compound  symmetry  system  functional  calculated bandgap [eV]  lab value
K2Li2ThO4  C2/m  -  GGA-PBEsol  3.1  -
Bi1 O6 Sc1 Sr2  R$\bar{3}$, No. 148  -  HSE06 hybrid DFT  4.0  -
Ag1 Cs1 Po1  P4/nmm, No. 129  +1% (001) biaxial strain  CAM-B3LYP+SOC  2.4  -
Ga3 In3 N8 Y2  P3m1, No. 156  -  WC  0.5  -
C6 Nb1 Ti5  P$\bar{3}$m1, No. 164  uniaxial strain ε = +3% along [0001]  GGA-PBEsol  0.0  -
RhNiAl2  Pmma  -  HSE06 hybrid DFT  0.0  -
3R-niobium(IV) sulfide  R3m, No. 160  +0.5% (0001) biaxial strain  HSEsol  0.0  unstrained NbS2 (phase not stated): band gap 0 eV (a metal, no gap)
MnRhPtIn  F-43m  -  r2SCAN-L  0.0  -
BaS2  Immm  +1.2% biaxial strain in the (010) plane  DD-PBE0  2.5  BaS2 (C2/c): band gap 2.72 eV (nanostructure, diffuse reflectance)
WSi2  Fddd  -  r2SCAN meta-GGA  0.0  WSi2 (hexagonal, P6222): band gap 0.4 eV (film, thermal gap from intrinsic region above 800 K, metastable phase, sheet resistivity vs temperature)
Ir1 Mg1 Pt1 Ti1  I$\bar{4}$m2, No. 119  -  HISS  0.0  -
Mo1 Zn4 Zr1  F$\bar{4}$3m, No. 216  -  HSE06 hybrid DFT  0.0  -